Q: What does EAM (force field) give for TiW (space group Pm-3m, cubic) ([111] axis strained uniaxially by -1.2%)?
A: The ΔE vs. the undeformed cell is 2.483 meV atom⁻¹ and the tension-positive uniaxial stress is -4.059 GPa.

Q: What does r2SCAN give for KBe₂BO₃F₂ (space group R-3c, rhombohedral)?
A: The mean atomic volume is 12 Å3/atom.
As measured, it has a volume of 11.77 Å³/atom (298 K, diffraction).

Q: What does AM05 give for Al3P2As (space group Imm2) (remark: doubtful)?
A: The electron band mass is 0.32 m_0.

Q: What does PBE give for Ba₂NF (space group P-3m1, trigonal)?
A: The mean atomic volume is 23 Å3/atom.

Task: estimate the LDA result for a sheet of W3S4Se2 (remark: doubtful).
Answer: ionization energy 5.4 eV

Task: estimate the PET-MAD-S 1.6 (machine-learned potential) result for BAl2P2As (space group Imm2).
Answer: mean atomic volume 18 Å3/atom

Task: estimate the LAK result for Ge₃Ta₅C₅Sn₃ (space group P3m1, trigonal).
Answer: electronic DOS in a window of about ±0.4 eV centered on the Fermi energy 0.469 states/eV per atom

Task: estimate the PBE result for GeSi₃C₃Sn (space group P3m1, trigonal) (-1.2% (11-20) biaxial strain).
Answer: strain perpendicular to the (11-20) plane 0.753 %

Q: What does r2SCAN give for CdZn₂Se₃ (space group P3m1, trigonal) (uniaxial ε_[11-20] = +1.5%, ε⊥ = 0)?
A: The calculated minimum direct band gap is 1.282 eV.

Task: estimate the LDA result for α-NaS (space group P-62m, hexagonal).
Answer: calculated minimum direct band gap 1.615 eV

Task: estimate the PBEsol result for La₂MnCoPb₂ (space group P-4m2, tetragonal).
Answer: D(EF) 0.959 states/eV per atom, spin polarization near EF -5.38 % and largest local spin magnetic moment μ_spin 3.472 μB

Task: estimate the BLYP result for Hf₃ZrO₈ (space group P-4m2, tetragonal) (+1.6% (100) biaxial strain).
Answer: calculated VBM–CBM gap 4.3 eV